* Co-Ag-Ir compound Co4AgIr in P4/mmm, tetragonal: mBEEF mean atomic volume 12.7 Å3/atom
* vanadium ruthenium palladium silicide VRuPdSi3 in Pmm2, orthorhombic: GGA-PBEsol mean atomic volume 15.2 Å3/atom
* Ta5Nb2 in I4/mmm, -1.5% biaxial strain in the (001) plane: PET-OMAD-S (machine-learned potential) mean atomic volume 17.5 Å3/atom
* Ni2SSe in I-4m2, tetragonal: r²SCAN mean atomic volume 17.0 Å3/atom
* C2H8IN in C2/m, monoclinic, at a pressure of 3 GPa: HSE06+D3(BJ) mean atomic volume 9.3 Å3/atom
* Ta4Te7S in Pm, monoclinic: r²SCAN+D3(BJ) mean atomic volume 25.9 Å3/atom
* Cu-Au-Sn compound Cu5Au5Sn2 in P2, monoclinic, at a pressure of 7.5 GPa: GGA-PBEsol mean atomic volume 14.8 Å3/atom
* HfZr2N3 in P21/m: HSEsol mean atomic volume 11.6 Å3/atom
* infinite-layer SrCuO2 in P4/mmm, tetragonal, ε_[001] = +1.5%, uniaxial: r²SCAN mean atomic volume 13.3 Å3/atom
* titanium iridium platinum silicide Ti3IrPt2Si3 in P3m1, trigonal: r²SCAN mean atomic volume 17.1 Å3/atom
* Mo-Au compound MoAu3 in Pmmn, orthorhombic: GGA-PBEsol mean atomic volume 16.5 Å3/atom
* yttrium scandium hafnium nitride YSc2Hf3N6 in C2/m, monoclinic, (010) plane strained biaxially by +3%: GGA-PBEsol mean atomic volume 12.2 Å3/atom
* manganese germanide Mn2Ge in P6_3/mmc, hexagonal, ε_[0001] = -3%, uniaxial: GGA-PBEsol mean atomic volume 11.9 Å3/atom
* strontium lead molybdenum oxide SrPbMo2O8 in I-4, tetragonal, ε_[001] = +1.6%, uniaxial: GGA-PBEsol mean atomic volume 14.7 Å3/atom
* RuMo3 in P21/m, at 12 GPa: CHGNet 0.3.0 (machine-learned potential) (remark: doubtful: it relaxed to a cell whose proportions differ from the given one's by over 8%) mean atomic volume 14.8 Å3/atom
* TaRuCoAl in Pmmm: MACE-MPA-0 (machine-learned potential) mean atomic volume 13.9 Å3/atom
* LuSbO4 in I41/amd: PET-MAD-S 1.6+D3(BJ) (machine-learned potential) mean atomic volume 14.0 Å3/atom
* YbAsO4 in I41/amd: MACE-MPA-0 (machine-learned potential) mean atomic volume 14.2 Å3/atom; vs experiment: volume = 12.64 Å³/atom (293 K, diffraction)
* zinc antimonide ZnSb2 in P-3m1, trigonal: TM mean atomic volume 23.5 Å3/atom
* In2GeS in Fdd2: GGA-PBEsol mean atomic volume 27.4 Å3/atom
* K2MnF4 in I4/mmm: r²SCAN mean atomic volume 16.3 Å3/atom
* copper metavanadate (CuV2O6) in P-1, triclinic, ε_[001] = +1%, uniaxial: GGA-PBEsol mean atomic volume 12.8 Å3/atom
* tantalum nickel arsenide Ta2NiAs in P2_1/m, monoclinic, (100) plane strained biaxially by +2%: MACE-MPA-0 (machine-learned potential) mean atomic volume 15.6 Å3/atom
* dysprosium copper oxide Dy2CuO4 in I4/mmm, tetragonal: PET-OMat-S (machine-learned potential) mean atomic volume 12.5 Å3/atom
* Ta-Ag compound Ta3Ag in Cmmm, orthorhombic, at a pressure of 8 GPa: GGA-PBEsol mean atomic volume 16.7 Å3/atom
* antiperovskite Ba3SnO, (001) plane strained biaxially by +1.5%: r²SCAN+SOC mean atomic volume 33.4 Å3/atom; vs experiment: unstrained Ba3SnO (Pm-3m): volume = 32.34 Å³/atom (diffraction)
* zirconium sulfide Zr2S in P6_3/mmc, hexagonal, at a pressure of 7.5 GPa: GFN1-xTB (tight binding) mean atomic volume 21.6 Å3/atom
* MnFeNi6 in P4/mmm: GGA-PBEsol mean atomic volume 10.7 Å3/atom
* Mg-La-Hf compound Mg3LaHf2 in P4/mmm, tetragonal: HSE06 (remark: doubtful: it relaxed to a cell whose proportions differ from the given one's by over 8%) mean atomic volume 24.3 Å3/atom
* Ga2TeS in P-3m1, trigonal, ε_[1-100] = +0.8%, uniaxial: rev-vdW-DF2 mean atomic volume 26.3 Å3/atom
* cobalt phosphoselenide (CoPSe) in P2_1/c, monoclinic, at a pressure of 12 GPa: HSE06 mean atomic volume 13.6 Å3/atom
* InSb3S2Te4 in Pm, monoclinic, (001) plane strained biaxially by +2%: rev-vdW-DF2 mean atomic volume 30.3 Å3/atom